Dy3V3In (space group P21/m) was studied in DFT-PBE, where its volume equals 23.1 Å³/atom.
Within PET-MAD-S 1.6+D3(BJ) (machine-learned potential), tetragonal LiCuBr$_2$ (space group P$\bar{4}$m2) (ε$_{biax}$ = +0.75% in the (001) plane) is found to have a volume of 22.3 Å³/atom.
Within PET-OMat-S (machine-learned potential), Ba2SrCaTi4O12 (space group I4/mmm) (-2% biaxial strain in the (110) plane) is found to have a volume of 12.3 Å³/atom.
alpha-AuO$_2$F$_6$ was studied in rev-vdW-DF2, where its volume equals 13.0 Å³/atom. In the lab, it shows a volume of 13.27 Å³/atom (diffraction).
Within optB88-vdW, B2 MgAu is found to have a volume of 17.9 Å³/atom. Experiment gives it a volume of 17.48 Å³/atom (diffraction).
V3Pd2O9 (space group Cc) was studied in PBE+U, where its volume equals 13.5 Å³/atom.
rhombohedral In$_4$Al$_3$GaO$_{12}$ (space group R3) was studied in DFT-PBE, where its volume equals 10.8 Å³/atom.
Within DFT-PBEsol, ZrMoN2 (space group P-6m2) (+1% biaxial strain in the (0001) plane) is found to have a volume of 10.8 Å³/atom.
TaB (space group Fm-3m) was studied in DFT-PBEsol, where its volume equals 11.9 Å³/atom. In experiments on TaB (Cmcm), the volume is 11.21 Å³/atom (diffraction).
Within PBE+U, monoclinic Rb$_4$Ni$_2$O$_5$ (space group P2$_1$/c) is found to have a volume of 19.6 Å³/atom.
tetragonal ordered Mg$_{0.75}$Zn$_{0.25}$O (space group P4/mmm) (uniaxial [001] strain of -1.5%) was studied in DFT (LDA), where its volume equals 9.1 Å³/atom.
Within DFT-PBEsol, BaCaSn2O6 (space group Pm) is found to have a volume of 13.6 Å³/atom.